Task: estimate the DFT-r2SCAN result for tetragonal Ga2CuTi (P4/mmm, tetragonal).
Answer: atomic volume 14.3 Å3/atom

Q: What does DFT-PBEsol give for orthorhombic Au3Ba2Ge (Pmm2, orthorhombic)?
A: The atomic volume is 27.0 Å3/atom.

Task: estimate the rev-vdW-DF2 result for tetragonal PbSr4S5 (I4/m, tetragonal).
Answer: atomic volume 27.6 Å3/atom

Q: What does PET-MAD-S 1.6+D3(BJ) (machine-learned potential) give for cubic ZnPbCs2F6 (Fm-3m, cubic)?
A: The atomic volume is 17.9 Å3/atom.

Q: What does DFT-r2SCAN give for orthorhombic SnCdPb2S4 (Pmm2, orthorhombic)?
A: The atomic volume is 24.5 Å3/atom.

Task: estimate the DFT-HSE06 result for tetragonal MnY2ZnMg2 (I4mm, tetragonal).
Answer: atomic volume 23.5 Å3/atom

Q: What does DFT-PBEsol give for orthorhombic AlCuW (Imma, orthorhombic)?
A: The atomic volume is 13.2 Å3/atom.

Q: What does DFT-PBEsol give for CaMgIn2 (Fm-3m)?
A: The atomic volume is 24.6 Å3/atom.

Q: What does DFT-HSE06 give for tetragonal InSrN (P4/nmm, tetragonal)?
A: The atomic volume is 20.8 Å3/atom.

Q: What does DFT-r2SCAN give for CdZn2Te3 (P3m1)?
A: The atomic volume is 30.7 Å3/atom.

Task: estimate the r²SCAN+D3(BJ)-ATM result for monoclinic ZnN6 (P2_1/c, monoclinic) (ε_biax = -1% in the (001) plane).
Answer: atomic volume 13.4 Å3/atom

Task: estimate the DFT-PBEsol result for monoclinic Al3GaN3As (Cm, monoclinic).
Answer: atomic volume 13.3 Å3/atom

Q: What does rev-vdW-DF2 give for tetragonal Cd2RuSc2 (I4/mmm, tetragonal)?
A: The atomic volume is 19.6 Å3/atom.

When unstrained WP2 (C2/m) is measured, the volume is 14.60 Å³/atom (diffraction).
Task: estimate the PET-MAD-S 1.6 (machine-learned potential) result for WP2 (C2/m) (-1.5% uniaxial strain along [100]).
Answer: atomic volume 14.6 Å3/atom

Q: What does mBEEF give for tetragonal LaCaBa10 (I4/mmm, tetragonal) (ε_biax = +2% in the (100) plane)?
A: The atomic volume is 63.5 Å3/atom.

Q: What does r²SCAN+rVV10 give for monoclinic FeHCl6 (C2/m, monoclinic) (under 2 GPa)?
A: The atomic volume is 19.1 Å3/atom.

Q: What does r²SCAN+SOC give for orthorhombic Pd3MoTi2Ge3 (Amm2, orthorhombic)?
A: The atomic volume is 15.4 Å3/atom.

Task: estimate the SevenNet-0 (machine-learned potential) result for tetragonal Nb4TiTaSi4 (P4/m, tetragonal) (ε_biax = -0.5% in the (001) plane).
Answer: atomic volume 15.9 Å3/atom

Q: What does PET-MAD-S 1.6 (machine-learned potential) give for NiAs-type scandium monotelluride?
A: The atomic volume is 25.8 Å3/atom.

Task: estimate the optB88-vdW result for rhombohedral AgSb3 (R-3m, rhombohedral).
Answer: atomic volume 28.2 Å3/atom

Q: What does PET-MAD-S 1.6+D3(BJ) (machine-learned potential) give for orthorhombic Be2AsN3 (Cmc2_1, orthorhombic) (under 10 GPa)?
A: The atomic volume is 8.1 Å3/atom.

Task: estimate the PBEsol+D3(BJ) result for tetragonal HgCu2SiSe4 (I-42m, tetragonal) (ε_biax = -4.5% in the (001) plane).
Answer: atomic volume 20.9 Å3/atom

Task: estimate the DFT-r2SCAN result for trigonal Co9TiTa2 (P-3m1, trigonal) (ε_biax = +3% in the (0001) plane).
Answer: atomic volume 12.0 Å3/atom

Task: estimate the DFT-HSE06 result for TiFe2Si (Fm-3m).
Answer: atomic volume 11.1 Å3/atom

Q: What does rev-vdW-DF2 give for tetragonal hafnium titanate (HfTiO4) (I4_1md, tetragonal) ([001] axis strained uniaxially by +3.6%)?
A: The atomic volume is 11.7 Å3/atom.

Task: estimate the r²SCAN+rVV10 result for trigonal Zn3Mg3Se5Te (P3m1, trigonal).
Answer: atomic volume 25.2 Å3/atom

Task: estimate the DFT-HSE06 result for triclinic MgCr4 (P-1, triclinic).
Answer: atomic volume 12.5 Å3/atom

Q: What does DFT-HSE06 give for Fr2MgZnI6 (P-3m1)?
A: The atomic volume is 42.8 Å3/atom.

Experimentally, YC2 (I4/mmm) has a volume of 13.95 Å³/atom (diffraction).
Q: What does DFT-PBEsol give for orthorhombic yttrium dicarbide (YC2) (Cmmm, orthorhombic) (remark: doubtful: the cells may differ in a second way, such as a distortion that only some of them made, so their differences needn't come from the stated change)?
A: The atomic volume is 10.7 Å3/atom.

Q: What does PET-OMAD-S (machine-learned potential) give for Ga2SeS3 (P1)?
A: The atomic volume is 21.7 Å3/atom.

Q: What does DFT-PBEsol give for orthorhombic Cu2GeS2Te (Imm2, orthorhombic) ([010] axis strained uniaxially by +2%)?
A: The atomic volume is 20.5 Å3/atom.

Q: What does HSE03 give for VNi (P4/nmm)?
A: The atomic volume is 11.7 Å3/atom.